First-principles data

silver chromium diselenide [R3m, rhombohedral]
functional: GGA-PBE
unit cell dimension a: 3.755 angstrom
cell length c: 21.08 angstrom
theoretical density: 6.151 g cm⁻³
mean NN distance: 2.548 angstrom
minimum first-shell distance around Cr: 2.530 angstrom
longest Cr–neighbour distance in the first coordination sphere: 2.583 angstrom
measured: a = 3.663, c = 21.154 Å (ordered low-temperature rhombohedral phase, 341 K, neutron powder diffraction)

Au9Ag2CuIn3 [P3m1, trigonal], under 2 GPa
functional: GGA-PBE
unit cell dimension a: 4.564 angstrom
cell length c: 16.85 angstrom
theoretical density: 13.09 g cm⁻³
mean NN distance: 2.717 angstrom
minimum first-shell distance around Au: 2.573 angstrom
longest Au–neighbour distance in the first coordination sphere: 3.386 angstrom

In4P2AsSb [R3m, rhombohedral]
functional: r²SCAN
unit cell dimension a: 4.322 angstrom
cell length c: 42.52 angstrom
theoretical density: 5.199 g cm⁻³
mean NN distance: 2.606 angstrom

Sn4Hg2Se3Te3 [P2/m], at 4 GPa
functional: r²SCAN
unit cell dimension a: 7.271 angstrom
b lattice parameter: 4.227 angstrom
cell length c: 10.46 angstrom
theoretical density: 7.731 g cm⁻³
mean NN distance: 2.855 angstrom
average Hg-site bond length (6 nearest neighbors): 3.014 angstrom

Zr4S5SeTe2 [P3m1, trigonal], under 2 GPa
functional: r2SCAN+D3(BJ)
unit cell dimension a: 3.632 angstrom
cell length c: 24.84 angstrom
theoretical density: 5.029 g cm⁻³
mean NN distance: 2.631 angstrom
average Zr-site bond length (6 nearest neighbors): 2.669 angstrom

Ti6CN5 [C2/m, monoclinic], +0.75% (100) biaxial strain
functional: r²SCAN
unit cell dimension a: 5.197 angstrom
b lattice parameter: 9.093 angstrom
cell length c: 5.252 angstrom
theoretical density: 5.249 g cm⁻³
mean NN distance: 2.109 angstrom
minimum first-shell distance around N: 2.121 angstrom

BaSrZr2O6 [Amm2, orthorhombic], +1% (001) biaxial strain
functional: GGA-PBEsol
unit cell dimension a: 8.401 angstrom
b lattice parameter: 5.942 angstrom
cell length c: 5.853 angstrom
theoretical density: 5.721 g cm⁻³
mean NN distance: 2.223 angstrom
minimum first-shell distance around Zr: 2.068 angstrom

Cd3MgSe3Te [P3m1], +1.5% uniaxial strain along [11-20]
functional: GGA-PBEsol
unit cell dimension a: 4.356 angstrom
cell length c: 14.19 angstrom
theoretical density: 5.115 g cm⁻³
mean NN distance: 2.638 angstrom
minimum first-shell distance around Te: 2.735 angstrom
longest Te–neighbour distance in the first coordination sphere: 2.806 angstrom

TiWO5 [Pmc2_1, orthorhombic]
functional: rev-vdW-DF2
unit cell dimension a: 3.390 angstrom
b lattice parameter: 11.64 angstrom
cell length c: 5.347 angstrom
theoretical density: 4.904 g cm⁻³
mean NN distance: 1.804 angstrom

Pb3Zr2TiO9 [Amm2, orthorhombic]
functional: GGA-PBE
unit cell dimension a: 4.093 angstrom
b lattice parameter: 5.819 angstrom
cell length c: 17.93 angstrom
theoretical density: 7.747 g cm⁻³
mean NN distance: 2.064 angstrom
minimum first-shell distance around Zr: 1.995 angstrom

Sr2PbSnO6 [P4/mmm, tetragonal]
functional: GGA-PBE
unit cell dimension a: 4.199 angstrom
cell length c: 8.412 angstrom
theoretical density: 6.685 g cm⁻³
mean NN distance: 2.244 angstrom

YSc3In3N7 [I4mm, tetragonal]
functional: GGA-PBE
unit cell dimension a: 3.305 angstrom
cell length c: 32.53 angstrom
theoretical density: 6.226 g cm⁻³
mean NN distance: 2.275 angstrom
minimum first-shell distance around In: 2.312 angstrom
longest In–neighbour distance in the first coordination sphere: 2.365 angstrom

tetragonal barium titanate [P4mm, tetragonal]
functional: GGA-PBE
unit cell dimension a: 3.996 angstrom
cell length c: 4.227 angstrom
theoretical density: 5.736 g cm⁻³
mean NN distance: 2.093 angstrom
minimum first-shell distance around Ti: 1.815 angstrom
longest Ti–neighbour distance in the first coordination sphere: 2.009 angstrom
measured: a = 3.996, c = 4.029 Å (powder XRD), density 5.9 g/cm³

Ga2AlN3 [Cm, monoclinic], +1.5% (001) biaxial strain
functional: GGA-PBE
unit cell dimension a: 11.91 angstrom
b lattice parameter: 3.235 angstrom
cell length c: 7.494 angstrom
theoretical density: 4.973 g cm⁻³
mean NN distance: 1.940 angstrom
minimum first-shell distance around Al: 1.900 angstrom

Zr3Ta3C4 [P-3m1, trigonal], under 5 GPa
functional: GGA-PBEsol
unit cell dimension a: 3.167 angstrom
cell length c: 15.84 angstrom
theoretical density: 10.43 g cm⁻³
mean NN distance: 2.193 angstrom
first-shell ⟨d⟩ at the Zr site: 2.254 angstrom

Co7Pd3 [P3m1, trigonal], +0.5% [1-100] uniaxial strain
functional: GGA-PBE
unit cell dimension a: 2.631 angstrom
cell length c: 20.81 angstrom
theoretical density: 9.771 g cm⁻³
mean NN distance: 2.506 angstrom
minimum first-shell distance around Co: 2.423 angstrom
longest Co–neighbour distance in the first coordination sphere: 2.671 angstrom

SrY2Si2 [P4mm, tetragonal], -2% [001] uniaxial strain
functional: GGA-PBE
unit cell dimension a: 5.218 angstrom
cell length c: 6.717 angstrom
theoretical density: 2.921 g cm⁻³
mean NN distance: 2.858 angstrom
minimum first-shell distance around Si: 2.769 angstrom
longest Si–neighbour distance in the first coordination sphere: 3.012 angstrom

palladium ditelluride [P-3m1, trigonal]
functional: rev-vdW-DF2
unit cell dimension a: 4.074 angstrom
cell length c: 5.154 angstrom
theoretical density: 8.107 g cm⁻³
mean NN distance: 2.726 angstrom
measured: a = 4.037, c = 5.132 Å (CdI2 type, 300 K, powder XRD refinement), density 8.3 g/cm³ (Cd(OH)2 (C6) type, single crystal, X-ray density)

Ga2Al2N2AsP [P2, monoclinic], +0.5% (001) biaxial strain
functional: r²SCAN
unit cell dimension a: 5.008 angstrom
b lattice parameter: 5.011 angstrom
cell length c: 4.995 angstrom
theoretical density: 4.336 g cm⁻³
mean NN distance: 2.086 angstrom
minimum first-shell distance around P: 2.301 angstrom

CoNiGe4 [R-3m, rhombohedral], -0.5% [0001] uniaxial strain
functional: GGA-PBEsol
unit cell dimension a: 3.979 angstrom
cell length c: 19.39 angstrom
theoretical density: 7.650 g cm⁻³
mean NN distance: 2.413 angstrom
minimum first-shell distance around Ni: 2.444 angstrom
longest Ni–neighbour distance in the first coordination sphere: 2.458 angstrom

CoAg2Al [P3m1, trigonal]
functional: GGA-PBEsol
unit cell dimension a: 2.802 angstrom
cell length c: 8.572 angstrom
theoretical density: 8.594 g cm⁻³
mean NN distance: 2.564 angstrom
minimum first-shell distance around Co: 2.405 angstrom
longest Co–neighbour distance in the first coordination sphere: 2.802 angstrom

KLaTi2O6 [Amm2, orthorhombic], -1% [001] uniaxial strain
functional: GGA-PBE
unit cell dimension a: 7.888 angstrom
b lattice parameter: 5.584 angstrom
cell length c: 5.549 angstrom
theoretical density: 5.024 g cm⁻³
mean NN distance: 2.074 angstrom
minimum first-shell distance around Ti: 1.906 angstrom

ordered W0.5Mo0.5N [P-3m1, trigonal]
functional: GGA-PBEsol
unit cell dimension a: 2.832 angstrom
cell length c: 5.696 angstrom
theoretical density: 12.92 g cm⁻³
mean NN distance: 2.166 angstrom
minimum first-shell distance around N: 2.164 angstrom
longest N–neighbour distance in the first coordination sphere: 2.172 angstrom

Sr4ZrTi3O12 [Pmmm, orthorhombic], +0.5% (010) biaxial strain
functional: r²SCAN
unit cell dimension a: 4.013 angstrom
b lattice parameter: 5.591 angstrom
cell length c: 11.28 angstrom
theoretical density: 5.100 g cm⁻³
mean NN distance: 2.117 angstrom
minimum first-shell distance around Zr: 2.007 angstrom

ZrMn4Al8 [I4/mmm, tetragonal], under 6 GPa
functional: r²SCAN
unit cell dimension a: 8.537 angstrom
cell length c: 4.784 angstrom
theoretical density: 5.018 g cm⁻³
mean NN distance: 2.510 angstrom
minimum first-shell distance around Zr: 2.919 angstrom
longest Zr–neighbour distance in the first coordination sphere: 3.247 angstrom

MnCr2Se2O10 [C2/m, monoclinic]
functional: PBE+U
unit cell dimension a: 8.943 angstrom
b lattice parameter: 5.932 angstrom
cell length c: 8.057 angstrom
conventional unit cell angle β: 105.8 °

4H-silicon carbide, -2.4% [0001] uniaxial strain
functional: GGA-PBEsol
unit cell dimension a: 3.087 angstrom
cell length c: 9.839 angstrom
theoretical density: 3.279 g cm⁻³
mean NN distance: 1.864 angstrom
minimum first-shell distance around C: 1.861 angstrom
longest C–neighbour distance in the first coordination sphere: 1.881 angstrom
measured: unstrained SiC (4-layer polytype, P63mc): density 3.2 g/cm³ (ceramic, sintered, mixed 4H/6H, powder with 1.69 wt% O); unstrained SiC (4H, P63mc): a = 3.081, c = 10.085 Å

Nb4AlTe8 [F-43m, cubic], +3% (111) biaxial strain
functional: GGA-PBEsol
unit cell dimension a: 11.20 angstrom
theoretical density: 6.720 g cm⁻³
mean NN distance: 2.690 angstrom
minimum first-shell distance around Te: 2.642 angstrom
longest Te–neighbour distance in the first coordination sphere: 3.011 angstrom
lattice strain Δd/d0 of the (111) planes: -2.390 %

ErCr6Si6 [Cmcm, orthorhombic]
functional: GGA-PBE
unit cell dimension a: 8.099 angstrom
b lattice parameter: 17.18 angstrom
cell length c: 4.974 angstrom

SnGeO2S2 [Cmmm, orthorhombic]
functional: GGA-PBE
unit cell dimension a: 6.667 angstrom
b lattice parameter: 8.427 angstrom
cell length c: 3.405 angstrom
theoretical density: 4.991 g cm⁻³
mean NN distance: 2.150 angstrom

yttrium phosphide [Fm-3m, cubic]
functional: GGA-PBEsol
unit cell dimension a: 5.603 angstrom
theoretical density: 4.527 g cm⁻³
mean NN distance: 2.801 angstrom
measured: a = 5.662 Å (diffraction), density 4.388 g/cm³ (X-ray)

MgNiZn [Imma, orthorhombic], -2.25% [100] uniaxial strain
functional: GGA-PBEsol
unit cell dimension a: 4.802 angstrom
b lattice parameter: 5.077 angstrom
cell length c: 6.837 angstrom
theoretical density: 5.913 g cm⁻³
mean NN distance: 2.554 angstrom
minimum first-shell distance around Zn: 2.401 angstrom